DFT results

We ran PBEsol on zinc-blende ZnS [F-43m] and found that its energy of formation is -0.90 eV per atom. When it is measured, the formation enthalpy is -206 kJ/mol, or -1.068 eV/atom (zincblende, 298.15 K).
When tetragonal ZrAu4S4 [I-42m] is calculated with PW91 (remark: doubtful: it includes the strain energy of another functional's geometry), the energy of formation is -0.34 eV per atom.
When Sr5Si3 [I4/mcm] is calculated with MACE-MPA-0 (machine-learned potential), the energy of formation is -0.40 eV per atom. As measured, it has a formation enthalpy of -350 kJ/mol, or -0.454 eV/atom (powder, 298 K, Knudsen effusion mass spectrometry and weight loss).
We ran AM05 on monoclinic ordered Mg0.5Cd0.25Zn0.25O [Pm] and found that its energy of formation is -2.00 eV per atom.
When trigonal Ni2PtFe [P-3m1] is calculated with PET-OMat-S (machine-learned potential), the energy of formation is -0.03 eV per atom.
We ran PBE+U on triclinic CrRbSi3O8 [P-1] and found that its energy of formation is -2.93 eV per atom.
We ran LDA on hexagonal CoTi [P-6m2] and found that its energy of formation is -0.10 eV per atom. Measurements on CoTi (Pm-3m) find a formation enthalpy of -82.6 kJ/mol, or -0.428 eV/atom (298 K, direct synthesis calorimetry).
We ran MACE-MPA-0 (machine-learned potential) on monoclinic Pb3SnSe2Te2 [C2/m] and found that its energy of formation is -0.46 eV per atom.
We ran WC on gupeiite (triiron silicide) (remark: doubtful: it includes the strain energy of another functional's geometry) and found that its energy of formation is -0.35 eV per atom. Experimentally, Fe3Si (Fm-3m) has a formation enthalpy of -93.8 kJ/mol (298 K).
When tetragonal AlSc2YN4 [P4/mmm] is calculated with LDA, the energy of formation is -1.93 eV per atom.
When cubic Ni2CoFe [Fm-3m] is calculated with r2SCAN+rVV10, the energy of formation is 0.07 eV per atom.
When TiPt2Al3 [P-3m1] is calculated with MACE-MPA-0 (machine-learned potential), the energy of formation is -0.58 eV per atom.
We ran PET-OMat-S (machine-learned potential) on orthorhombic Sn8CuAu [C222] and found that its energy of formation is -0.04 eV per atom.
We ran SevenNet-0 (machine-learned potential) on tetragonal SnTi2PbS6 [P4/mmm] and found that its energy of formation is -0.80 eV per atom.
When V9Cr3B8 [P2/m] is calculated with PBE, the energy of formation is -0.70 eV per atom.
When K2TaNbO6 [P4mm] is calculated with PBE, the energy of formation is -2.61 eV per atom.
We ran PBE on trigonal VHf2CN2 [P-3m1] (remark: doubtful) and found that its energy of formation is -1.23 eV per atom.
When orthorhombic ordered Mg0.25Zn0.75O [Pmm2] is calculated with LAK, the energy of formation is -2.08 eV per atom.
We ran PBEsol on monoclinic ordered Sr0.5Ca0.5Co2As2 [C2/m] and found that its energy of formation is -0.64 eV per atom.
When HfTaC2 [P4/mmm] is calculated with PBE, the energy of formation is -0.85 eV per atom.
When tetragonal HfFe2BaO6 [P4/mmm] is calculated with PBEsol, the energy of formation is -2.07 eV per atom.
We ran r2SCAN on hexagonal MnLi6O4 [P6_3mc] (remark: doubtful: it includes the strain energy of another functional's geometry) and found that its energy of formation is -1.84 eV per atom.
When tetragonal HfCa2GeO6 [P4/mmm] is calculated with PBE (remark: doubtful: it includes the strain energy of another functional's geometry), the energy of formation is -2.63 eV per atom.
We ran PBEsol on monoclinic Ta2ZrC3 [C2/m] (ordered, space group C2/m, 44% unlike pairs) and found that its energy of formation is -0.79 eV per atom.